We ran MN12-SX on GeSi3 (space group Pmmn) (+1.5% biaxial strain in the (001) plane) and found that its theoretical lowest direct bandgap is 1.029 eV.
We ran DD-r2SCANH on BaSbAsO6 (space group P312) (under an applied pressure of 8 GPa) and found that its theoretical lowest direct bandgap is 7.167 eV.
We ran AM05 on gamma-caesium lead triiodide (uniaxial strain ∥ [100]: -2.4%) and found that its theoretical lowest direct bandgap is 2.518 eV.
When lithium tetrathioantimonate (space group P-43m) (ε_biax = +0.5% in the (001) plane) is calculated with hybrid DFT (HSE06), the theoretical lowest direct bandgap is 2.451 eV.
When silicon monophosphide (space group R-3m) is calculated with sX-LDA, the theoretical lowest direct bandgap is 2.328 eV. Measurements on SiP (Cmc21) find a band gap of 1.71 eV.
When aluminium nitride (space group R3m) is calculated with GAM, the theoretical lowest direct bandgap is 4.245 eV. Experimentally, AlN (F-43m) has a smallest direct gap of 5.93 eV (film, spectroscopic ellipsometry).
When Al3NAs2 (space group I-4m2) (ε_biax = +4.5% in the (001) plane) is calculated with GW (G0W0 from r2SCAN), the theoretical lowest direct bandgap is 1.782 eV.
We ran HSE06+D3(BJ) on Mg2AsPS6 (space group R3) and found that its theoretical lowest direct bandgap is 3.477 eV, its direction-averaged hole mass m_h (harmonic mean) is 0.936 m0, its Voigt–Reuss–Hill shear modulus is 23.72 GPa, its Young's modulus (Voigt–Reuss–Hill average) is 58.09 GPa, its C11 is 117.5 GPa and its C12 is 26.71 GPa.
We ran hybrid DFT (HSE06) on LaBa2SbO6 (space group Fm-3m) (cell parameters taken from Ba2HoSbO6) and found that its theoretical lowest direct bandgap is 6.089 eV.
We ran HSE06+D3(BJ) on Al4TeSeS2 (space group R3m) (under an applied pressure of 2 GPa) and found that its theoretical lowest direct bandgap is 2.073 eV.
When Al4CdP4Te (space group R3m) (uniaxial strain ∥ [11-20]: -1%) is calculated with HISS, the theoretical lowest direct bandgap is 2.019 eV, the elastic strain energy is 0.844 meV/atom and the uniaxial stress (tension positive) is -1.209 GPa.
When CdPb2S3 (space group Cmcm) is calculated with hybrid DFT (HSE06), the theoretical lowest direct bandgap is 1.457 eV.
When Zn2Si2PAs3 (space group C2) (ε_biax = +1% in the (001) plane) is calculated with DD-RSH-CAM, the theoretical lowest direct bandgap is 1.837 eV.
When In2Zn2MgO6 (space group R3m) (ε_biax = -2% in the (11-20) plane) is calculated with optPBE-vdW, the theoretical lowest direct bandgap is 1.245 eV.
When HgCdSeTe (space group Pm) (uniaxial strain ∥ [001]: -0.8%) is calculated with hybrid DFT (HSE06), the theoretical lowest direct bandgap is 0.498 eV, the elastic strain energy is 0.296 meV/atom and the uniaxial stress (tension positive) is -0.369 GPa.
We ran DFT (PBEsol) on Al3GaAs3Sb (space group Cm) (ε_biax = -1.5% in the (100) plane) and found that its theoretical lowest direct bandgap is 0.863 eV.